Simulation summary

Formula & Space group & Theory & Volume [Å³ per atom] & expt. \\
\hline
intermetallic TaPd2 & I4/mmm & PET-MAD-S 1.6 (machine-learned potential) & 15.8 & TaPd2 (Immm): volume 15.36 Å³/atom (diffraction) \\
Ir2O2F3 & C2/c & DFT-PBEsol & 11.2 & - \\
intermetallic Sc6Au5Ga & Cmmm & DFT-r2SCAN & 19.3 & - \\
vacancy-ordered double perovskite rubidium hexachlorozirconate & Fm-3m & r²SCAN+rVV10 & 28.2 & volume 29.29 Å³/atom (diffraction) \\
Pb2O3 & P21/c & r²SCAN+rVV10 & 15.3 & volume 15.28 Å³/atom (diffraction) \\
intermetallic Y2RhZn6 & P-3m1 & DFT-PBEsol & 17.0 & - \\
NbW & P4/nmm & r²SCAN+SOC & 16.8 & - \\
NaBaBO3 & C2/m & DFT-PBEsol & 13.4 & volume 13.52 Å³/atom (296 K, diffraction) \\
intermetallic VRuCoGa & P4mm & DFT-PBEsol & 12.4 & - \\
FePSe & P2_1/c & r²SCAN+rVV10 & 14.3 & - \\
YAuIn & P-62m & PET-OMAD-S (machine-learned potential) & 22.1 & volume 22.24 Å³/atom (diffraction) \\
intermetallic NbCu2 & P6/mmm & r²SCAN+D3(BJ)-ATM & 13.4 & - \\
Sr3SiO & Pnma & r²SCAN+D4 & 25.5 & volume 25.54 Å³/atom (diffraction) \\
Zn4SbP3I4 & Cm & DFT (LDA) & 26.9 & - \\
PtPd3P & C2/m & DFT-PBEsol & 14.8 & - \\
Sc5Ti3As8 & Cm & DFT-r2SCAN & 19.4 & - \\